{"formula": "cubic palladium diselenide", "xc": "rVV10", "unit-cell edge length a [Å]": 6.336, "density [g/cm3]": 6.903, "⟨d_NN⟩ [Å]": 2.527, "expt.": "PdSe2 (distorted pyrite-type orthorhombic, Pbca): density 6.77 g/cm³"}
{"formula": "ordered Sc0.5In0.5N", "sg": "P3m1", "case": "+3.6% biaxial (0001) strain at constant perpendicular cell length", "xc": "HSE06", "calculated E_g (direct) [eV]": 2.034}
{"formula": "CuSnO2 (copper tin oxide)", "sg": "Imma", "case": "(100) biaxial strain, ε = +1%", "xc": "PET-OMat-S (machine-learned potential)", "volume [Å3/atom]": 19}
{"formula": "ordered Mg0.75Zn0.25O", "sg": "R-3m", "case": "uniaxial [0001] strain of +1%", "xc": "PBEsol", "elastic strain energy [meV per atom]": 0.879, "uniaxial stress (+ tensile, − compressive) [GPa]": 2.902}
{"formula": "rock-salt LaS", "sg": "Fm-3m", "xc": "CHGNet 0.3.0 (machine-learned potential)", "bulk modulus B_0 [GPa]": 81, "expt.": "bulk modulus 89 GPa (powder, synchrotron X-ray diffraction in a diamond anvil cell)"}
{"formula": "Fe2AsBr", "sg": "P-6m2", "case": "at 15 GPa", "xc": "PBEsol", "density of states N(E) averaged over approximately E_F ± 0.2 eV [states/eV per atom]": 0.857, "average Fermi velocity [10⁵ m/s]": 1.642, "spin polarization around the Fermi energy [%]": -49.81, "largest on-site spin moment [μ_B]": 1.175}
{"formula": "NiAg3", "sg": "Pm-3m", "xc": "SevenNet-0 (machine-learned potential)", "formation energy from the elements [eV per atom]": 0.2}
{"formula": "ScN", "sg": "P63mc", "case": "on the lattice of InN", "xc": "r2SCAN0", "calculated E_g (direct) [eV]": 5.198, "expt.": "unstrained ScN (rock-salt, Fm-3m): smallest direct gap 2.1 eV"}
{"formula": "CsCl-type RuZr", "xc": "PET-OMat-S (machine-learned potential)", "Hill shear modulus [GPa]": 80.87, "E_Hill [GPa]": 211.1, "elastic constant C11 [GPa]": 343.5, "elastic constant C12 [GPa]": 98.81, "elastic constant C44 [GPa]": 60.93, "Poisson's ratio from the Hill-averaged bulk and shear moduli": 0.305}
{"formula": "Mg3Y2Sb4 (magnesium yttrium antimonide)", "sg": "P-43m", "xc": "mBJ", "harmonic average of the effective mass of holes over crystal directions [mₑ]": 0.460}
{"formula": "Ga", "sg": "Cmce", "xc": "PBEsol", "density of states N(E) averaged over approximately E_F ± 0.2 eV [states/eV per atom]": 0.228}
{"formula": "HfSnO4 (hafnium tin oxide)", "sg": "P-4m2", "case": "under 3 GPa", "xc": "SevenNet-l3i5 (machine-learned potential)", "volume [Å3/atom]": 11}
{"formula": "Cs2AuSbCl6", "sg": "P4/mmm", "case": "at 2 GPa", "xc": "PBEsol", "remark": "doubtful", "density of states at the Fermi energy [states/eV per atom]": 0.154}
{"formula": "BaPd2Bi2 intermetallic", "sg": "P4/mmm", "xc": "r2SCAN", "lowest zone-center optical phonon frequency (negative if imaginary) [cm^-1]": 14.82}
{"formula": "Cu3SbS4", "sg": "I-43m", "xc": "r2SCAN", "density [g/cm3]": 5.095, "⟨d_NN⟩ [Å]": 2.477, "unit-cell edge length a [Å]": 6.598, "mean Cu-site bond distance (CN = 4) [Å]": 2.726, "expt.": "Cu3SbS4 (famatinite, I-42m): density 4.687 g/cm³ (298 K, mineral, pycnometric)"}
{"formula": "Cd2BiCl (cadmium bismuth chloride)", "sg": "R3m", "xc": "PBE+D3(BJ)", "lowest zone-center optical phonon frequency (negative if imaginary) [cm^-1]": 10.17}
{"formula": "AlInN2", "sg": "Cm", "xc": "PET-OMat-S (machine-learned potential)", "volume [Å3/atom]": 11}
{"formula": "Ba2H3NO6", "sg": "P-62m", "case": "uniaxial [0001] strain of +1%", "xc": "PBEsol", "static ε_r": 10}
{"formula": "TaVGe2Si2", "sg": "C2", "xc": "rSCAN", "density of states N(E) averaged over approximately E_F ± 0.2 eV [states/eV per atom]": 0.421}
{"formula": "HfZrTiN3 (hafnium zirconium titanium nitride)", "sg": "C2/m", "case": "(001) biaxial strain, ε = +0.5%", "xc": "TPSS", "density of states N(E) averaged over approximately E_F ± 0.4 eV [states/eV per atom]": 0.319}
{"formula": "C15 Zn2Mg", "case": "initial structure: Fd-3m", "xc": "PET-OMAD-S (machine-learned potential)", "volume [Å3/atom]": 16, "expt.": "Zn2Mg (P63/mmc): volume 16.23 Å³/atom (diffraction)"}
{"formula": "ordered Mg0.5Zn0.5O", "sg": "P3m1", "xc": "HSE06@PBE", "calculated band-gap energy [eV]": 3.5, "expt.": "Mg0.5Zn0.5O (alloy): band gap 4.5 eV (film)"}
{"formula": "HgZnGaP2 (mercury zinc gallium phosphide)", "sg": "P2/m", "xc": "PET-OMAD-S (machine-learned potential)", "lowest zone-center optical phonon frequency (negative if imaginary) [cm^-1]": -42.14}
{"formula": "MgMn6Sn6 intermetallic", "sg": "P6/mmm", "case": "ferromagnetic (0001) planes stacked antiferromagnetically", "xc": "PBEsol", "magnetic moment per atom [μB per atom]": 0.0}
{"formula": "Ag5CuSn2 intermetallic", "sg": "Pm", "case": "uniaxial [001] strain of -1%", "xc": "LDA", "density of states N(E) averaged over approximately E_F ± 0.2 eV [states/eV per atom]": 0.267, "elastic strain energy [meV per atom]": 0.415, "uniaxial stress (+ tensile, − compressive) [GPa]": -0.599}
{"formula": "β1-NiZn", "sg": "P4/mmm", "xc": "LAK", "density of states N(E) averaged over approximately E_F ± 0.2 eV [states/eV per atom]": 0.300}
{"formula": "Y3AlN4 (yttrium aluminum nitride)", "sg": "P3m1", "xc": "PET-OMat-S (machine-learned potential)", "formation energy from the elements [eV per atom]": -1.4}
{"formula": "ordered Ge0.5Sn0.5Se2", "case": "two-dimensional structure, isotropic in-plane strain of +3.2%", "xc": "LDA", "harmonic average of the effective mass of holes over crystal directions [mₑ]": 0.432}
{"formula": "copper monobromide (CuBr)", "case": "two-dimensional structure, cell parameters taken from CuI", "xc": "LDA", "EA [eV]": 3.9}
{"formula": "Al4HfZrC5 (aluminum hafnium zirconium carbide)", "sg": "R3m", "xc": "MACE-MPA-0 (machine-learned potential)", "lowest zone-center optical phonon frequency (negative if imaginary) [cm^-1]": 90.22}
{"formula": "In2AlP3 (indium aluminum phosphide)", "sg": "P-3m1", "xc": "LDA", "volume [Å3/atom]": 19}
{"formula": "Ni2OSe", "sg": "R-3m", "xc": "LDA", "volume [Å3/atom]": 11}